Simulation summary

At the GGA-PBEsol level, NaCl-type plutonium monobismuthide shows a lattice constant a of 6.304 Å. When PuBi (Fm-3m) is measured, a = 6.35 Å (X-ray diffraction).
At the r²SCAN level, the potassium zirconium niobium oxide K3ZrNb2O9 (P-3m1) shows a lattice constant a of 5.739 Å and a lattice constant c of 7.035 Å.
According to HSE, the indium gallium aluminum antimonide In2GaAl3Sb6 (Pmm2) has a lattice constant a of 4.445 Å, a lattice parameter b of 13.34 Å and a lattice constant c of 6.286 Å.
According to r²SCAN, the Sr-Cu compound SrCu (Pnma) has a lattice constant a of 16.65 Å, a lattice parameter b of 4.349 Å and a lattice constant c of 6.252 Å.
According to r²SCAN, Hf substituting for Zr (site 2 of 2) in LaZr4Se8 (R-3m) (1 in 16) has a lattice constant a of 7.588 Å, a lattice constant c of 21.28 Å, an average nearest-neighbor distance at the 6-coordinate dopant site of 2.684 Å and an atomic volume change ΔΩ/Ω_0 of 0.052 %.
According to r²SCAN, the Y-Cu compound YCu4 (I4/mmm) has a lattice constant a of 5.817 Å, a lattice constant c of 4.508 Å, a mass per unit volume of 7.470 g/cm³, a ⟨d_NN⟩ of 2.408 Å and a minimum nearest-neighbour distance of 2.295 Å.
At the HSE level, Cl substituting for S in Cs2PdS2 (Immm) (1 in 14) shows a lattice constant a of 3.744 Å, a lattice parameter b of 7.612 Å, a lattice constant c of 10.43 Å, an average nearest-neighbor distance at the 2-coordinate dopant site of 2.725 Å and an atomic volume change ΔΩ/Ω_0 of 1.195 %.
According to r²SCAN, a cadmium substitutional on indium in Cu-In compound Cu5In (P-62m) (substitution level 1/6) has a lattice constant a of 4.593 Å, a lattice constant c of 4.268 Å, an average nearest-neighbor distance at the 12-coordinate dopant site of 2.673 Å and an atomic volume change ΔΩ/Ω_0 of -0.155 %.
At the r²SCAN level, an aluminum substitutional on germanium (site 8 of 9) in Ge9C (R3m) (substitution level 1/36) shows a lattice constant a of 3.876 Å, a lattice constant c of 47.73 Å, a mean shortest interatomic distance from the doping site of 1.965 Å and an atomic volume change ΔΩ/Ω_0 of -0.025 %.
According to r²SCAN, CdGaSbSe (R3m) has a lattice constant a of 4.327 Å and a lattice constant c of 21.34 Å.
At the r²SCAN level, Si substituting for In (site 2 of 2) in Ti12AgIn3 (P4/mmm) (1 in 6) shows a lattice constant a of 4.121 Å, a lattice constant c of 16.34 Å, an average nearest-neighbor distance at the 12-coordinate dopant site of 2.822 Å and an atomic volume change ΔΩ/Ω_0 of -1.870 %.
At the GGA-PBEsol level, Ir substituting for Fe in FePt3 (P4/mmm) (1 in 8) shows a lattice constant a of 3.871 Å, a lattice constant c of 3.838 Å, an average nearest-neighbor distance at the 12-coordinate dopant site of 2.746 Å and an atomic volume change ΔΩ/Ω_0 of 0.436 %.
At the GGA-PBEsol level, UAsS (I4/mmm) shows a lattice constant a of 3.819 Å and a lattice constant c of 15.68 Å.
At the r²SCAN level, a titanium substitutional on niobium in strontium aluminum niobium oxide SrAlNbO5 (C2/c) (substitution level 1/4) shows a lattice constant a of 6.859 Å, a lattice parameter b of 9.116 Å, a lattice constant c of 7.430 Å, an average nearest-neighbor distance at the 6-coordinate dopant site of 1.953 Å and an atomic volume change ΔΩ/Ω_0 of -0.480 %.
According to r²SCAN, an yttrium substitutional on chromium in C15 TiCr2 (substitution level 1/16) has a lattice constant a of 6.923 Å, an average nearest-neighbor distance at the 6-coordinate dopant site of 2.616 Å and an atomic volume change ΔΩ/Ω_0 of 4.444 %.
At the r²SCAN level, an oxygen substitutional on nitrogen (next to 1 Al and 3 Ga) in indium gallium aluminum nitride InGa3Al2N6 (P31m) (substitution level 1/18) shows a lattice constant a of 5.592 Å, a lattice constant c of 5.210 Å, an average nearest-neighbor distance at the 4-coordinate dopant site of 2.025 Å and an atomic volume change ΔΩ/Ω_0 of 1.115 %.